First-principles data

At the r2SCAN+rVV10 level, intermetallic V2ReTc (No. 225) shows a theoretical band gap of 0.0 eV.

At the VASP (PBEsol, Makov-Payne) level, germanium in Al18Ga28In2N48 shows a (+/−) depth of -0.792 eV, a correlation energy U of 1.66 eV and an optical ionisation energy of 0.871 eV.

According to r2SCAN+rVV10, the neutral Se vacancy in potassium silver vanadium selenide (K2AgVSe4) (No. 70) has a change of the net moment by a vacancy of 0.00 μB.

At the r2SCAN meta-GGA level, potassium sodium indium bromide (K2NaInBr6) (No. 14) shows a formation energy of -1.6 eV per atom.

When SrCu5 (P6/mmm) is measured, the volume is 16.21 Å³/atom (diffraction). At the r2SCAN meta-GGA level, CaCu5-type SrCu5 (P6/mmm) shows a volume of 16 Å³ per atom.

According to our DFT code (PBEsol), Si: the Si(001) surface with 1 Cl and 2 Ge added, structure 6a16a7 has an energy from the start of -1.09 eV.

At the r2SCAN+rVV10 level, Na3AuPo2 (No. 167) shows a formation energy of -0.7 eV per atom.

Experiment gives ThOTe (P4/nmm) a density of 9.72 g/cm³ (PbFCl type, X-ray density, X-ray diffraction). According to DFT-LDA, ThOTe (P4/nmm) has a density of 10.09 g/cm³ and a states at Fermi level of 0.01 per eV per atom.

At the r2SCAN meta-GGA level, intermetallic LaPd3Al2 (No. 191) shows a density of 7.75 g/cm³, a cohesive energy of 4.80 eV/atom and a states at Fermi level of 0.498 per eV per atom.

According to VASP (PBEsol with hybrid band edges), GaSe co-doped with 10^17.3 cm⁻³ Cd and 10^19.5 cm⁻³ Te and grown at 750 °C with an anion share of 1 (remark: in holes, at the solubility limit) has a log10 of the doping limit per cm³ of 16.39.

According to r2SCAN meta-GGA, BC2N (R3m) has a net magnetic moment of 0.0 μB per atom.

At the r2SCAN+rVV10 level, TlAlF4 (C2/c) shows a formation energy of -3.3 eV per atom.

At the VASP (PBEsol, Makov-Payne) level, oxygen in Al26Ga22N48 shows a (+/−) depth of -0.273 eV, a correlation energy U of 0.633 eV and an optical ionisation energy of 0.952 eV.

According to HSE06, with the vacuum from r2SCAN+rVV10, the (11-22) face of sodium lithium titanium fluoride (NaLiTiF6) (No. 149) (against: InP) has an ionisation energy by HSE06 of 11.47 eV and an electron affinity by HSE06 of 4.21 eV.

According to r2SCAN meta-GGA, intermetallic LiLa2Rh3 (No. 166) has a density of 8.88 g/cm³, an energy above competing phases of 39 meV/atom, a cohesive energy of 4.89 eV/atom and a states at Fermi level of 0.39 per eV per atom.

According to HSE06 hybrid DFT, calcium magnesium zinc nitride (Ca2Mg3ZnN4) (No. 164) has a theoretical least direct gap of 2.88 eV.